{"formula": "WMoSi2C4", "sg": "P3m1", "case": "-1% uniaxial strain along [0001]", "xc": "r2SCAN", "a [Å]": 3.110, "c-axis length [Å]": 10.92, "ρ [g/cc]": 6.970, "nearest-neighbor distance averaged over all atoms [Å]": 1.916, "shortest C–X distance (X in the first shell) [Å]": 1.871, "maximum first-shell C–neighbour separation r_max [Å]": 2.105}
{"formula": "Hf3ZrTi2Au3Cu3", "sg": "Cmm2, orthorhombic", "case": "-1.2% uniaxial strain along [001]", "xc": "r2SCAN", "a [Å]": 4.735, "unit-cell edge length b [Å]": 14.22, "c-axis length [Å]": 6.143, "ρ [g/cc]": 12.08, "nearest-neighbor distance averaged over all atoms [Å]": 2.737, "shortest Hf–X distance (X in the first shell) [Å]": 2.742}
{"formula": "Ba3SiO", "sg": "Imma", "case": "at 3 GPa", "xc": "r2SCAN", "a [Å]": 7.401, "unit-cell edge length b [Å]": 10.51, "c-axis length [Å]": 7.445, "ρ [g/cc]": 5.231, "nearest-neighbor distance averaged over all atoms [Å]": 2.775, "shortest O–X distance (X in the first shell) [Å]": 2.658}
{"formula": "MoAg", "sg": "P21/m, monoclinic", "xc": "r2SCAN", "a [Å]": 2.738, "unit-cell edge length b [Å]": 4.079, "c-axis length [Å]": 5.919, "ρ [g/cc]": 10.28, "nearest-neighbor distance averaged over all atoms [Å]": 2.644, "β (conventional cell) [degrees]": 94.84}
{"formula": "Si2CGe", "sg": "P-4m2, tetragonal", "case": "at 5 GPa", "xc": "r2SCAN", "a [Å]": 3.404, "c-axis length [Å]": 5.009, "ρ [g/cc]": 4.027, "nearest-neighbor distance averaged over all atoms [Å]": 2.046, "shortest Si–X distance (X in the first shell) [Å]": 1.969, "maximum first-shell Si–neighbour separation r_max [Å]": 1.969}
{"formula": "BaScLiSSe2", "sg": "Cmcm", "case": "+1% biaxial strain in the (100) plane", "xc": "r2SCAN", "a [Å]": 4.069, "unit-cell edge length b [Å]": 13.90, "c-axis length [Å]": 10.12, "ρ [g/cc]": 4.400, "nearest-neighbor distance averaged over all atoms [Å]": 2.587, "shortest S–X distance (X in the first shell) [Å]": 2.361}
{"formula": "V5Cr", "sg": "P4/mmm, tetragonal", "xc": "r2SCAN", "a [Å]": 2.945, "c-axis length [Å]": 8.923, "ρ [g/cc]": 6.583, "nearest-neighbor distance averaged over all atoms [Å]": 2.538}
{"formula": "wurtzite MgSe", "case": "-1% biaxial strain in the (0001) plane", "xc": "r2SCAN", "a [Å]": 4.180, "c-axis length [Å]": 6.874, "ρ [g/cc]": 3.297, "nearest-neighbor distance averaged over all atoms [Å]": 2.562, "shortest Se–X distance (X in the first shell) [Å]": 2.562, "maximum first-shell Se–neighbour separation r_max [Å]": 2.577, "experimental value": "unstrained MgSe (hexagonal, P63mc): a = 4.145, c = 6.723 Å; unstrained MgSe (phase not stated): density 4.21 g/cm³"}
{"formula": "ErMnCo4", "sg": "F-43m, cubic", "xc": "PBEsol", "a [Å]": 6.791, "ρ [g/cc]": 9.711, "nearest-neighbor distance averaged over all atoms [Å]": 2.529}
{"formula": "MgScNO", "sg": "P4/mmm, tetragonal", "case": "at 7.5 GPa", "xc": "r2SCAN", "a [Å]": 3.077, "c-axis length [Å]": 4.318, "ρ [g/cc]": 4.032, "nearest-neighbor distance averaged over all atoms [Å]": 2.159, "shortest Mg–X distance (X in the first shell) [Å]": 2.159, "maximum first-shell Mg–neighbour separation r_max [Å]": 2.176}
{"formula": "SnGe7", "sg": "Pmm2", "xc": "r2SCAN", "a [Å]": 4.091, "unit-cell edge length b [Å]": 8.194, "c-axis length [Å]": 5.793, "ρ [g/cc]": 5.362, "nearest-neighbor distance averaged over all atoms [Å]": 2.481}
{"formula": "Sc2HfSe4", "sg": "Cmmm, orthorhombic", "xc": "PBEsol", "a [Å]": 7.660, "unit-cell edge length b [Å]": 10.56, "c-axis length [Å]": 3.728, "ρ [g/cc]": 6.432, "nearest-neighbor distance averaged over all atoms [Å]": 2.657}
{"formula": "BiSAt", "sg": "P21/m, monoclinic", "xc": "r²SCAN+D3(BJ)", "a [Å]": 7.088, "unit-cell edge length b [Å]": 4.202, "c-axis length [Å]": 7.381, "ρ [g/cc]": 6.851, "nearest-neighbor distance averaged over all atoms [Å]": 2.877, "β (conventional cell) [degrees]": 95.89}
{"formula": "K3VO4", "sg": "I-42m, tetragonal", "case": "+1% biaxial strain in the (001) plane", "xc": "r2SCAN", "a [Å]": 5.651, "c-axis length [Å]": 10.11, "ρ [g/cc]": 2.388, "nearest-neighbor distance averaged over all atoms [Å]": 2.069, "shortest O–X distance (X in the first shell) [Å]": 1.721, "maximum first-shell O–neighbour separation r_max [Å]": 1.721, "experimental value": "unstrained K3VO4 (I-42m): a = 5.93, c = 8.11 Å (diffraction)"}
{"formula": "SC16 GaAs", "xc": "r2SCAN", "a [Å]": 6.961, "ρ [g/cc]": 5.696, "nearest-neighbor distance averaged over all atoms [Å]": 2.413, "experimental value": "GaAs (zincblende, F-43m): density 5.32 g/cm³ (300 K)"}
{"formula": "Mn3Rh", "sg": "Pm-3m, cubic", "xc": "r2SCAN", "remark": "doubtful: a missing or small moment may come from starting with too little spin, or none", "a [Å]": 3.565, "ρ [g/cc]": 9.814, "nearest-neighbor distance averaged over all atoms [Å]": 2.521}
{"formula": "Sr2PtH4", "sg": "I4/mmm", "case": "-1% biaxial strain in the (001) plane", "xc": "HSE06", "a [Å]": 3.798, "c-axis length [Å]": 14.12, "ρ [g/cc]": 6.102, "nearest-neighbor distance averaged over all atoms [Å]": 2.087, "shortest Sr–X distance (X in the first shell) [Å]": 2.413, "maximum first-shell Sr–neighbour separation r_max [Å]": 2.714}
{"formula": "GaAlB2N4", "sg": "Amm2", "xc": "r2SCAN", "a [Å]": 2.813, "unit-cell edge length b [Å]": 5.621, "c-axis length [Å]": 8.345, "ρ [g/cc]": 4.389, "nearest-neighbor distance averaged over all atoms [Å]": 1.696, "shortest Al–X distance (X in the first shell) [Å]": 1.845}
{"formula": "SrThBr6", "sg": "R-3, rhombohedral", "case": "-2% biaxial strain in the (0001) plane", "xc": "r2SCAN", "a [Å]": 7.063, "c-axis length [Å]": 20.67, "ρ [g/cc]": 4.456, "nearest-neighbor distance averaged over all atoms [Å]": 2.872, "shortest Th–X distance (X in the first shell) [Å]": 2.846, "maximum first-shell Th–neighbour separation r_max [Å]": 2.846}
{"formula": "MgZn3O4", "sg": "Cmmm, orthorhombic", "case": "-1.6% uniaxial strain along [100]", "xc": "r2SCAN", "a [Å]": 5.923, "unit-cell edge length b [Å]": 8.585, "c-axis length [Å]": 3.019, "ρ [g/cc]": 6.153, "nearest-neighbor distance averaged over all atoms [Å]": 2.111, "shortest O–X distance (X in the first shell) [Å]": 2.098}
{"formula": "K4H2ClBr", "sg": "P2/m", "case": "at 4 GPa", "xc": "r2SCAN", "a [Å]": 7.017, "unit-cell edge length b [Å]": 4.054, "c-axis length [Å]": 7.050, "ρ [g/cc]": 2.404, "nearest-neighbor distance averaged over all atoms [Å]": 2.785, "shortest K–X distance (X in the first shell) [Å]": 2.692}
{"formula": "chalcopyrite CuAlTe2", "xc": "HSE06", "a [Å]": 6.071, "c-axis length [Å]": 12.01, "ρ [g/cc]": 5.190, "nearest-neighbor distance averaged over all atoms [Å]": 2.612, "shortest Al–X distance (X in the first shell) [Å]": 2.632, "maximum first-shell Al–neighbour separation r_max [Å]": 2.632, "experimental value": "a = 5.964 Å (chalcopyrite), density 5.5 g/cm³ (chalcopyrite)"}
{"formula": "SnGe", "sg": "C2/m, monoclinic", "case": "at 2 GPa", "xc": "r2SCAN", "a [Å]": 14.14, "unit-cell edge length b [Å]": 4.286, "c-axis length [Å]": 7.435, "ρ [g/cc]": 5.722, "nearest-neighbor distance averaged over all atoms [Å]": 2.534}
{"formula": "Fe2Co", "sg": "P-3m1", "case": "+3% biaxial strain in the (0001) plane", "xc": "r2SCAN", "a [Å]": 4.129, "c-axis length [Å]": 4.861, "ρ [g/cc]": 7.895, "nearest-neighbor distance averaged over all atoms [Å]": 2.429, "shortest Fe–X distance (X in the first shell) [Å]": 2.429, "maximum first-shell Fe–neighbour separation r_max [Å]": 2.521}